At the PBEsol level, Fe substituting for Cu in AlCu (P4/mmm) (under +1.5% of biaxial strain in the (001) plane, 1 in 16) shows a substitution energy of -1.15 eV.
According to RPBE, the (001) surface of rutile-type ZrO2 (P42/mnm) (9.7 Å film) has an electron affinity of 2.00 eV. Experimentally, ZrO2 (phase not stated) has an electron affinity of 2.4 eV.
According to PBEsol, tin substituting for antimony (Sn_{Sb}) in ordered AlAs0.5Sb0.5 (#115) (12.5% Sn-doped) has an a-axis length of 4.182 Å, a length of lattice vector c of 5.954 Å, a doped-site bond distance d_avg, averaged over the 4 nearest neighbours of 2.614 Å and a relative change in volume per atom of 0.085 %.
According to PBE, CdMgZn3O5 (#8) has an average volume per atom of 13.1 Å^3/atom.
At the r2SCAN level, bismuth substituting for tin (Bi_{Sn}) (site 2 of 2) in Sn2GeSiO8 (#44) (16.7% Bi-doped) shows an a-axis length of 6.486 Å, a cell length b of 6.482 Å, a length of lattice vector c of 6.052 Å, a doped-site bond distance d_avg, averaged over the 6 nearest neighbours of 2.154 Å and a relative change in volume per atom of 2.314 %.
According to r2SCAN, LiAgCO3 (#4) (remark: doubtful: it includes the strain energy of another functional's geometry) has an energy relative to the composition-weighted average of Ag2CO3 and Li2CO3 in their P21/m forms of 10.88 meV atom⁻¹.
According to LDA, the (001) Al4SiO8 surface (#12) (22.3 Å thick layer) has an electron affinity of 4.41 eV.
According to r2SCAN+D3(BJ), the (001) RbBiO2 surface (#15) (7.6 Å thick layer) has a computed minimum direct band gap of 2.271 eV.
At the LDA level, In5GaP6 (#6) shows an average volume per atom of 23.9 Å^3/atom.
At the PET-OMat-S (machine-learned potential) level, Al2B2PN3 (#42) shows an average volume per atom of 9.9 Å^3/atom.
According to r2SCAN0, the (100) surface of ZrTiO4 (Pmma) (9.7 Å film) has a computed minimum direct band gap of 5.328 eV. Experimentally, bulk ZrTiO4 (alloy, Pbcn) has a band gap of 3.65 eV (diffuse reflectance at room temperature).
According to vdW-DF-cx, Sc3Al2InN6 (#8) (remark: doubtful: it includes the strain energy of another functional's geometry) has an energy relative to the composition-weighted average of ScInN2 and ScAlN2 in their Cm forms of 66.86 meV atom⁻¹.
According to rev-vdW-DF2, the neutral tellurium vacancy (V_{Te}) (next to 3 Mo) in ordered W0.5Mo0.5Te2 (#187) (simulation box of 24 atoms) has a mean radial displacement of the defect's first coordination shell (positive outward) of -0.082 Å and a maximum host-atom displacement Δr_max of 0.101 Å.
According to PBE+D3(BJ), CsKSnCl6 (#216) (remark: doubtful: it includes the strain energy of another functional's geometry) has a formation energy from the elements of -1.64 eV/atom.
At the PBE level, the (010) surface of ZrGeSi (Fdd2) (11.4 Å film) shows a DOS within ~0.2 eV of EF of 0.527 states/eV per atom.
According to PBEsol, Nb3Co4Al5 (#6) has a DOS within ~0.4 eV of EF of 0.850 states/eV per atom.